Crystal	Symmetry	Theory	Volume [Å³/atom]	experiment
ordered Mg0.5Hg0.5	P63/mmc	r²SCAN	22	Mg0.5Hg0.5 (Pm-3m): volume 20.35 Å³/atom (diffraction)